{"compound": "PbSe", "system": "(001) film, around 9 angstroms thick, outermost lead swapped out for strontium", "method": "revPBE", "EA [eV]": 2.66}
{"compound": "3R-TaS₂", "system": "sheet, 1-layer-thick film", "experiment": "TaS2 (P63/mmc): work function = 5.6 eV", "method": "revPBE", "work function [eV]": 5.82}
{"compound": "Ti2Pd3", "space_group": "Cmcm", "system": "(001) surface, 6.8 Å film", "method": "GGA-PBE", "density of states within about 0.2 eV of the Fermi energy [states/eV per atom]": 0.970}
{"compound": "ordered In₀.₅Ga₀.₅Se₀.₅Te₀.₅", "space_group": "P3m1", "system": "neutral Se_Te defect (next to 3 Ga), 32-atom cell, chemical potentials of the pure elements", "method": "PBE+D4", "remark": "doubtful: it includes the strain energy of another functional's geometry", "E_f [eV]": -0.41}
{"compound": "HgMg3S2Se2", "space_group": "P3m1", "system": "(11-20) surface, 6.2 Å film", "method": "r2SCAN+D3(BJ)", "theoretical direct gap Eg,dir [eV]": 2.477}
{"compound": "IrPtSi₂", "space_group": "P2₁/m", "method": "PET-OMAD-S (machine-learned potential)", "E_f [eV per atom]": -0.77}
{"compound": "TiNb₃Al₂C₂", "space_group": "P3m1", "system": "N_C defect (next to 6 Nb), 1-in-8 replacement", "method": "r²SCAN", "remark": "doubtful", "substitutional energy [eV]": -0.85}
{"compound": "Fe₂Ni₃", "space_group": "C2/m", "method": "EAM (force field)", "lowest zone-center optical phonon frequency (negative if imaginary) [cm-1]": 209.7}
{"compound": "Na₂CrO₄", "space_group": "Cmcm", "system": "Ca_Na defect (4-fold site), 1-in-12 replacement", "method": "GGA-PBE", "net spin magnetisation per cell [Bohr magnetons]": 1, "maximum atom-resolved spin moment [Bohr magnetons]": 0.233}
{"compound": "Fe₄Ni₃", "space_group": "C2/m", "system": "(110) surface plane, film thickness 3.9 Å", "method": "GGA-PBE", "work function [eV]": 4.64}
{"compound": "HfC", "space_group": "P6₃mc", "method": "GGA-PBEsol", "theoretical largest Eg near the Fermi energy [eV]": 0.749, "theoretical energy separation between the highest filled and lowest empty states [eV]": 0.749}
{"compound": "Ga₃PAs₂", "space_group": "Imm2", "system": "(100) surface plane, film thickness 5.9 Å", "method": "revPBE+D3(BJ)", "IP [eV]": 5.03}
{"compound": "MnZn₄Te₅", "space_group": "Cm", "system": "neutral Mn_Te defect (site 3 of 5), 30-atom cell, chemical potentials of the pure elements", "method": "PET-OMat-S (machine-learned potential)", "E_f [eV]": 4.14}
{"compound": "ordered CdTe₀.₂₅Se₀.₇₅", "space_group": "P4̄3m", "method": "MACE-MPA-0 (machine-learned potential)", "volume per atom [Å3/atom]": 31.8}
{"compound": "2H-MoS₂", "system": "(0001) biaxial strain, ε∥ = +1.5%", "method": "LDA", "theoretical largest Eg near the Fermi energy [eV]": 0.687, "theoretical energy separation between the highest filled and lowest empty states [eV]": 0.687}
{"compound": "InGa₂Al₃As₆", "space_group": "P1", "method": "GGA-PBE", "electron effective mass [m_e]": 0.06}
{"compound": "potarite (PdHg)", "space_group": "P4/mmm", "system": "(110) surface plane, film thickness 10.6 Å", "method": "LDA", "average nearest-neighbor distance [Å]": 2.766, "vertical distance between the film's topmost and bottommost nuclei [Å]": 8.742, "minimum atomic pair distance r_min [Å]": 2.699}
{"compound": "Pb₃SeTe₂", "space_group": "P3̄m1", "system": "(101̄0) surface plane, film thickness 15.8 Å", "method": "GGA-PBE", "surface energy γ [J m-2]": 0.30}
{"compound": "RuCu2Al6", "space_group": "P-3m1", "system": "(10-10) surface, 14.1 Å film", "method": "r²SCAN", "work function [eV]": 4.52}
{"compound": "In₂CN", "space_group": "R3̄m", "method": "PET-OMAD-S (machine-learned potential)", "volume per atom [Å3/atom]": 13.2}
{"compound": "NbSiC₂", "space_group": "R3m", "system": "(112̄0) surface plane, film thickness 4.8 Å", "method": "r²SCAN", "surface energy γ [J m-2]": 1.89}
{"compound": "Sn₂Si₄CGe₅", "space_group": "P1", "system": "neutral Snᵢ defect, 24-atom cell, chemical potentials of the pure elements", "method": "PET-OMAD-S (machine-learned potential)", "E_f [eV]": 2.50}
{"compound": "CuPt-ordered Ga2PAs", "space_group": "R3m", "system": "neutral Ga vacancy (next to 1 As and 3 P), 28-atom cell, from the pure elements", "method": "r²SCAN", "remark": "doubtful: it includes the strain energy of another functional's geometry", "E_f [eV]": 4.54}
{"compound": "SbGaSe₂Te", "space_group": "C2/m", "method": "PET-OMat-S (machine-learned potential)", "remark": "doubtful: it includes the strain energy of another functional's geometry", "E_f [eV per atom]": -0.21}
{"compound": "MnCoF4", "space_group": "Cmmm", "system": "(100) surface, 10.1 Å film", "method": "r2SCANh", "remark": "not the ground state", "IP [eV]": 5.70}
{"compound": "NaFeAs", "space_group": "P4/nmm", "system": "(100) surface plane, film thickness 7.9 Å", "method": "GGA-PBE", "remark": "doubtful", "surface energy γ [J m-2]": 1.02}
{"compound": "Cu₄BN₂Cl", "space_group": "P4/mmm", "system": "neutral V_N defect, 32 atoms/cell", "method": "GGA-PBEsol", "mean outward NN displacement Δr around the defect [Å]": -0.251, "maximum atomic displacement in the host lattice [Å]": 0.323}
{"compound": "MnPd4Zn", "space_group": "P21/m", "system": "(010) surface, 6.2 Å film", "method": "GGA-PBE", "remark": "not the ground state", "average nearest-neighbor distance [Å]": 2.582, "vertical distance between the film's topmost and bottommost nuclei [Å]": 4.210, "minimum atomic pair distance r_min [Å]": 2.527}
{"compound": "ordered AlTe₀.₅Se₀.₅", "system": "neutral Te_Se defect in a sheet, 36 atoms/cell", "method": "PBE+D3(BJ)", "remark": "doubtful", "IP [eV]": 5.24}
{"compound": "TaSnSe₄", "space_group": "P2/m", "method": "LDA", "K0 [GPa]": 45}
{"compound": "alpha-TiO", "space_group": "C2/m", "system": "(100) surface plane, film thickness 7.9 Å", "method": "WC", "remark": "doubtful: it includes the strain energy of another functional's geometry", "surface energy γ [J m-2]": 2.44}
{"compound": "ordered AlSe₀.₅S₀.₅", "space_group": "P3̄m1", "system": "sheet, 1-layer-thick film", "method": "PBE+D3(BJ)", "E_f [eV per atom]": -0.73}